Computed values

| compound | space group | theory | remark | result | experimental value |
|---|---|---|---|---|---|
| NaCuTe | P63/mmc | HSE | - | calculated smallest valence-to-conduction band separation at the same k-point 1.69 eV | - |
| Be(OH)2 | P-4m2 | HSE | - | calculated smallest valence-to-conduction band separation at the same k-point 6.66 eV | - |
| HgCl2 (mercury(II) chloride) | Pnma, no. 62 | HSE06+D3 | - | calculated smallest valence-to-conduction band separation at the same k-point 4.26 eV; density 5.55 g/cm³; formation energy with respect to competing phases -108 meV atom⁻¹ | band gap 4.4 eV, density 5.4 g/cm³ (298 K) |
| Li2RaBaH6 | P4/mmm | HSE | - | calculated smallest valence-to-conduction band separation at the same k-point 3.31 eV | - |
| BiPbKF6 | Cmcm, no. 63 | r²SCAN | - | calculated smallest valence-to-conduction band separation at the same k-point 4.72 eV | - |
| ThSnBr6 | P42/m | r2SCAN+rVV10 | - | calculated smallest valence-to-conduction band separation at the same k-point 2.54 eV | - |
| Nb2O4BrCl | Pmn2_1, no. 31 | HSE | - | calculated smallest valence-to-conduction band separation at the same k-point 2.80 eV | - |
| AlCuPo2 | I-42d, no. 122 | HSE | - | calculated smallest valence-to-conduction band separation at the same k-point 0.65 eV | - |
| ReSeS (rhenium sulfide selenide) | F-43m, no. 216 | HSE | - | calculated smallest valence-to-conduction band separation at the same k-point 1.67 eV | ReSeS (alloy, P-1): optical gap 1.39 eV (exciton peak in optical absorption) |
| TbKF4 | I4_1/amd, no. 141 | HSE | 4f levels left out | calculated smallest valence-to-conduction band separation at the same k-point 9.33 eV | - |
| PdCs2Br4F2 | I4/mmm, no. 139 | HSE | - | calculated smallest valence-to-conduction band separation at the same k-point 2.01 eV | - |
| PbAsO3Cl | P-3 | HSE06+D3 | - | calculated smallest valence-to-conduction band separation at the same k-point 4.38 eV; density 6.05 g/cm³; formation energy with respect to competing phases 32 meV atom⁻¹ | - |